{"formula": "NaAuSn", "sg": "Pnma", "xc": "PBEsol, quasi-harmonic to first order", "mean linear thermal expansivity at 300 K calculated with the PBEsol functional [×10⁻⁶ K⁻¹]": 19.9, "thermodynamic Gruneisen parameter γ_th from PBEsol at T = 300 K": 1.59, "(∂P/∂T)_V at 300 K from PBEsol [MPa/K]": 2.79}
{"formula": "AcOI", "sg": "P4/nmm", "xc": "r2SCAN+D4", "formation energy from the elements [eV atom⁻¹]": -3.09}
{"formula": "tetragonal VCdRbSe₄", "sg": "I4̄, #82", "case": "element: Rb", "xc": "a learned potential, harmonic, on a structure that the potential relaxed and DFT didn't", "lowest Γ-point optical phonon frequency from a machine-learned potential (negative if imaginary) [cm^-1]": 27, "highest zone-centre mode wavenumber from an ML force field neglecting LO/TO splitting [cm^-1]": 358, "phonon ω_min over cell-doubling q (ML potential, < 0 if imaginary) [cm^-1]": 19, "wavenumber of the largest imaginary mode from a machine-learned force field (written as negative, 0 if absent) [cm^-1]": 0, "MLIP maximum phonon frequency [cm^-1]": 371, "average phonon frequency from a machine-learning interatomic potential [cm^-1]": 138}
{"formula": "orthorhombic TiMg₂O₄", "sg": "Pnma, #62", "xc": "r²SCAN", "clamped-ion permittivity ε_∞ computed with the r2SCAN functional": 3.38}
{"formula": "orthorhombic CdBiO₂I", "sg": "Cmc2₁, #36", "xc": "r2SCAN+rVV10", "volume [Å³ per atom]": 22.4}
{"formula": "trigonal GaSe", "sg": "P3̄m1, #164", "xc": "r2SCAN+rVV10", "volumetric mass density [g cm⁻³]": 5.02, "cohesive energy per atom [eV atom⁻¹]": 3.54, "lab value": "GaSe (hexagonal): density = 5.03 g/cm³ (300 K)"}
{"formula": "hexagonal Ru₃ThSi₂", "sg": "P6/mmm, #191", "xc": "r²SCAN", "hyperbolic window width ΔE [eV]": 0.00, "chroma in the L*a*b* color space": 7, "L* value": 77, "CIE a*": 3, "b*": 6, "minimum principal-axis plasma energy ħω_p,min [eV]": 2.59}
{"formula": "inverse perovskite InLa₃N", "xc": "r²SCAN", "root-mean-square band velocity at E_F [10⁵ m/s]": 4.75}
{"formula": "orthorhombic Ag₂BaSe₂", "sg": "Pnma, #62", "xc": "r2SCAN+rVV10", "electron effective mass for density of states calculations [m0]": 0.20, "smallest principal value of the conduction-band effective mass tensor [m0]": 0.15, "heaviest principal electron mass [m0]": 0.28, "energy of the next band above the CBM at the same k-point, relative to the CBM [eV]": 1.16, "density of states effective mass of holes m_dh [m0]": 0.83, "hole effective mass in the lightest direction [m0]": 0.24}
{"formula": "RbB2F7", "sg": "P1", "xc": "r2SCAN+rVV10", "formation energy from the elements [eV atom⁻¹]": -3.17}
{"formula": "RbKCeTeO6", "sg": "F-43m", "xc": "r2SCAN+rVV10", "magnetization M [μB/atom]": 0.00}
{"formula": "tetragonal In₃Zn₂Li₂P₅", "sg": "I4̄m2, #119", "xc": "DD-r2SCANH with spin-orbit coupling", "theoretical electronic band gap [eV]": 1.80}
{"formula": "tetragonal TeO₂", "sg": "P4̄2₁m, #113", "xc": "r2SCAN+rVV10", "volume [Å³ per atom]": 16.9, "lab value": "TeO2 (P41212): volume = 14.66 Å³/atom (diffraction)"}
{"formula": "Bi2S3", "sg": "R-3m", "xc": "HSE06", "theoretical electronic band gap [eV]": 1.34, "lab value": "Bi2S3 (phase not stated): band gap = 1.3 eV (direct, approximate)"}
{"formula": "trigonal Au₂Ti₄C₂N", "sg": "P3̄m1, #164", "xc": "r²SCAN", "formation energy from the elements [eV atom⁻¹]": -1.03}
{"formula": "KAuPo", "sg": "P4/nmm", "xc": "r2SCAN+rVV10", "volume [Å³ per atom]": 31.4}